Calculated properties

At the HSE06 hybrid DFT level, MoVSiGe in Pmm2 (remark: doubtful: it relaxed to a cell whose proportions differ from the given one's by over 8%) shows a calculated band gap of 0.00 eV.
At the HSE06 hybrid DFT level, Sn2CoI6 in C2/m (same cell size and shape as CoPb2I6) shows a calculated band gap of 1.80 eV.
Experiment gives BaZrS3 (distorted perovskite, Pnma) a band gap of 1.7 eV (powder, photoluminescence and diffuse reflectance). At the DSH level, BaZrS3 in Cmmm shows a calculated band gap of 1.62 eV.
According to r2SCAN meta-GGA, Mo5Nb in Cmmm has a calculated band gap of 0.00 eV.
At the HSE06 hybrid DFT level, TaHfN in P3m1 (same cell size and shape as HfZrN) shows a calculated band gap of 0.00 eV.
According to HSE06 hybrid DFT, Li2H4O2BrI in Pmm2 (uniaxially strained by -0.5% along [001]) has a calculated band gap of 4.97 eV.
At the HSE06 hybrid DFT level, PdTiZr in P4/nmm (under biaxial strain of +1.6% in the (001) plane, other dimensions fixed) shows a calculated band gap of 0.00 eV.
According to WC, SrCl4 in P-1 has a calculated band gap of 2.70 eV.
In experiments on unstrained MoP2 (orthorhombic Cmc21), the band gap is 0 eV (metallic, no gap). At the AM05 level, MoP2 in C2/m (+3% biaxial strain in the (001) plane, other dimensions held) shows a calculated band gap of 0.00 eV.
At the DD-r²SCANH level, Cd2Zn3S2Te3 in R3m (at 1 GPa) shows a calculated band gap of 1.24 eV.
According to HSE06 hybrid DFT, Ni2TaAs2 in P-3m1 has a calculated band gap of 0.00 eV.
According to HSE12s, MgCdZnS3 in R3m has a calculated band gap of 2.98 eV.
At the r²SCAN+rVV10 level, AlNiTa in Imma (same cell size and shape as TaAgAl) shows a calculated band gap of 0.00 eV.
According to HSE06 hybrid DFT, AlGaInN3 in P3m1 has a calculated band gap of 1.95 eV.
According to HSE06+D3, SnH in R-3m (remark: doubtful: it relaxed to a cell whose proportions differ from the given one's by over 8%) has a calculated band gap of 0.66 eV.
According to HISS, RbCdClBr2 in P21/m (+1.5% biaxial strain in the (001) plane) has a calculated band gap of 4.82 eV.
According to HSE06 hybrid DFT, TlAg2PO4 in I-42m (same cell size and shape as Na2TlPO4) has a calculated band gap of 3.32 eV.
According to DFT (PBEsol), NiCoLaP2 in I-4m2 (-1% (001) biaxial strain) has a calculated band gap of 0.00 eV.
At the DD-PBE0 level, BiBaKI6 in P312 shows a calculated band gap of 4.55 eV.
According to DD-r²SCANH, AlSbO4 in Cmcm has a calculated band gap of 4.58 eV.
According to LDA (VWN), Y2In2GaN5 in R-3m has a calculated band gap of 1.27 eV.
According to HISS, GaIn3Co2Fe in C2/m has a calculated band gap of 0.00 eV.
According to EV93, InAl2N3 in I-4m2 (at 10 GPa) has a calculated band gap of 2.22 eV.
According to HISS, Rh5Ti in Cmmm has a calculated band gap of 0.00 eV.
At the r2SCAN meta-GGA level, Al3InP3Sb in Pmm2 (+3% (001) biaxial strain) shows a calculated band gap of 1.30 eV.
At the evGW@r²SCAN level, PbSn3Cs4Sb4 in P3m1 (-0.8% (10-10) biaxial strain) shows a calculated band gap of 0.32 eV.
At the HISS level, Zn2SnBe2Se5 in Imm2 shows a calculated band gap of 0.98 eV.
According to DFT (PBEsol), RhPt3 in Pm-3m (at a pressure of 2 GPa) has a calculated band gap of 0.00 eV.
Experiment gives unstrained TiN (rock-salt (B1), Fm-3m) a band gap of 0 eV (a metal, no gap). According to HISS, osbornite (TiN) (under biaxial strain of +2.4% in the (111) plane, other dimensions fixed) has a calculated band gap of 0.00 eV.
According to HSE06 hybrid DFT, Pd3In in Pm-3m (+1% uniaxial strain along [001]) has a calculated band gap of 0.00 eV.
According to HSE06 hybrid DFT, W4SeTe7 in Cm (uniaxially strained by -1.6% along [001]) has a calculated band gap of 1.22 eV.
According to r2SCAN meta-GGA, Zn2AgBa in Fm-3m has a calculated band gap of 0.00 eV.